Simulation summary

B3P2As in P3m1 / HSE06 / calculated direct gap Eg,dir: 3.530 eV / hole effective mass (harmonic mean over directions): 0.260 m_0
silver thiogallate in P3m1 / SCAN+rVV10 (remark: doubtful: the cells may differ in a second way, such as a distortion that only some of them made, so their differences needn't come from the stated change) / average electron effective mass: 0.32 m_0
As1 F1 O1 in Cc, under 4 GPa / HSE06+D3 / average electron effective mass: 0.74 m_0
barium lutetium tantalate in P4/mmm / TPSS (remark: doubtful: it includes the strain energy of another functional's geometry) / E_f: -3.17 eV/atom
C28H30O2S2 in P-1, under 1 GPa / r²SCAN+D3(BJ) (remark: without LO-TO splitting) / highest-frequency Γ mode without LO–TO splitting: 3206 cm-1
Br4 Cs2 I2 V1 in I4/mmm / r²SCAN / E_f: -1.51 eV/atom
Cd1 Hg1 Te2 in P4/mmm / PBEsol / B0: 58 GPa
urea (CH4N2O) in P-421m, at 2 GPa / HSE06+D3 / calculated direct gap Eg,dir: 6.841 eV / hole effective mass (harmonic mean over directions): 4.495 m_0 [observed: CH4N2O (P-421m) at ambient pressure: optical gap 6.18 eV (optical data)]